DFT results

IrNiCo2Fe4 (P4/mmm, No. 123) by r2SCAN => mean atomic volume 12 Å³/atom
rubidium ferrite (RbFeO2) (Ama2, No. 40) by r2SCAN => net magnetic moment μ 0.0 Bohr magnetons per atom
strontium metaphosphate (SrP2O6) (Pc, No. 7) by r2SCAN => density 3.32 g/cm^3, signed distance to the hull of all other phases (positive above) 51 meV atom⁻¹, energy of cohesion 5.53 eV per atom [lab value: SrP2O6 (amorphous): density = 3.15 g/cm³ (melt-quenched glass)]
TaLuCS (R3m, No. 160) by PBE => G 121 GPa, E 292 GPa
Cs2SbICl6 (Fm-3m, No. 225) by r²SCAN+rVV10 => density 3.29 g/cm^3, signed distance to the hull of all other phases (positive above) 126 meV atom⁻¹, energy of cohesion 2.77 eV per atom
PdNi2Mn (P4/mmm, No. 123) by r²SCAN+rVV10 => net magnetic moment μ 1.4 Bohr magnetons per atom
Fe2Na3N4 (P-1, No. 2) by r2SCAN => density 3.38 g/cm^3, signed distance to the hull of all other phases (positive above) 99 meV atom⁻¹, energy of cohesion 3.62 eV per atom
AuSiAs (Cc) by r²SCAN+rVV10 => bulk elastic modulus 92 GPa
CoF3·2H2O (C2/m, No. 12) by r²SCAN+rVV10 => largest atomic magnetic moment 3.05 μB, spontaneous magnetization 0.00 T, energy advantage of parallel spin alignment over the best alternative arrangement -105 meV per magnetic atom
Fe2O5C (Imm2, No. 44) by PBE => mean atomic volume 11 Å³/atom
spinel cadmium ferrite by PBEsol+DMFT at 600 K, paramagnetic => maximum DMFT instantaneous local moment √⟨m_z²⟩ 4.75 μB, largest screened local moment along one axis from paramagnetic DMFT 4.7 μB, DMFT band gap in the paramagnetic phase 3.3 eV [lab value: band gap = 2.3 eV (n-type electrode)]
sodium orthothioborate (Na3BS3) (R-3c, No. 167) by PBE => mean atomic volume 22 Å³/atom [lab value: Na3BS3 (C2/c): volume = 20.90 Å³/atom (diffraction)]
orthorhombic cesium lead bromide (Pnma, No. 62) by HSE06 => computed E_g 2.6 eV
CeNiC2 (Amm2) by r2SCAN => E_f -0.3 eV per atom
tetragonal zircon BiVO4 (I41/amd) by r2SCAN => net magnetic moment μ 0.0 Bohr magnetons per atom
Co4MnY (Cmmm, No. 65) by r2SCAN => largest atomic magnetic moment 3.48 μB, spontaneous magnetization 1.32 T, absolute spin polarisation at the Fermi level 64 %, energy advantage of parallel spin alignment over the best alternative arrangement 52 meV per magnetic atom
EuSF (P4/nmm) by r2SCAN => bulk elastic modulus 84 GPa
Ni2ZrSi2 (I4/mmm, No. 139) by r2SCAN => net magnetic moment μ 0.0 Bohr magnetons per atom
LiKSb2O6 (P-31m, No. 162) by HSE06 => E_f -1.7 eV per atom
NaSbF6 (R-3) by PBE => computed direct band gap 4.99 eV
BiSnCs2As (Ima2, No. 46) by r2SCAN => computed E_g 0.9 eV
Ru2YB2 (Fddd, No. 70) by r2SCAN => net magnetic moment μ 0.0 Bohr magnetons per atom
W2Te3Se (Pmn2_1, No. 31) by r²SCAN+rVV10 => density 9.14 g/cm^3, signed distance to the hull of all other phases (positive above) 53 meV atom⁻¹, energy of cohesion 4.69 eV per atom, electronic DOS g(E_F) 0.10 per eV per atom
strontium carbonate (SrCO3) (P2_1/m, No. 11) by HSE06 => computed E_g 6.5 eV